{"compound": "TiPdNi2Si4", "space_group": "Pm", "method": "GGA-PBE", "electronic DOS in a window of about ±0.2 eV centered on the Fermi energy [states/eV per atom]": 0.572}
{"compound": "RuAl", "space_group": "P213", "method": "GGA-PBE", "remark": "doubtful: it includes the strain energy of another functional's geometry", "ΔE_f [eV/atom]": -0.44, "lab value": "RuAl (Pm-3m): formation enthalpy = -124 kJ/mol (give or take 0.017, by direct synthesis calorimetry)"}
{"compound": "Sn4S7Se", "space_group": "P3m1", "method": "rev-vdW-DF2", "average electron effective mass [m_e]": 0.35}
{"compound": "Hf4SiC", "space_group": "Imma", "method": "PET-OMAD-S (machine-learned potential)", "remark": "without LO-TO splitting", "highest Γ-point phonon frequency [cm^-1]": 563}
{"compound": "ScMo2Cr", "space_group": "P2/m", "system": "+2% (100) biaxial strain", "method": "GGA-PBEsol", "electronic DOS in a window of about ±0.2 eV centered on the Fermi energy [states/eV per atom]": 1.078, "mean Fermi speed [10⁵ m/s]": 3.467, "strain energy [meV/atom]": 8.956, "mean in-plane stress (negative in compression) [GPa]": 4.775}
{"compound": "zinc-blende InP", "space_group": "F-43m", "system": "+2% biaxial strain in the (001) plane, other dimensions held", "method": "SCAN", "theoretical bandgap energy [eV]": 0.46, "lab value": "unstrained InP (cubic (-43m), F-43m): band gap = 1.35 eV"}
{"compound": "PbZrO3 (lead zirconate)", "space_group": "Pnma", "method": "MACE-MPA-0 (machine-learned potential)", "mean atomic volume [Å³/atom]": 14.6, "lab value": "PbZrO3 (Pbam): volume = 14.25 Å³/atom (300 K, diffraction)"}
{"compound": "PdAu6CoIn2", "space_group": "P3m1", "method": "GGA-PBE", "remark": "not the ground state", "magnetization M [μB per atom]": 0.18}
{"compound": "Cd2Si2P3I3", "space_group": "Cm", "method": "DFT-LDA", "ΔE_f [eV/atom]": -0.20}
{"compound": "zinc-blende CdTe", "space_group": "F-43m", "system": "+3% shear strain between [110] and [001]", "method": "SevenNet-0 (machine-learned potential)", "strain energy [meV/atom]": 1.402, "shear stress component [GPa]": 0.410}
{"compound": "C14 ZrMn2", "system": "AFM stacking of FM (11-20) layers", "method": "GGA-PBEsol", "theoretical density [g/cm3]": 8.111, "mean distance to the closest neighbouring atom [Å]": 2.552}
{"compound": "PtTa4C4Sn", "space_group": "P3m1", "method": "LAK", "mean atomic volume [Å³/atom]": 16.3}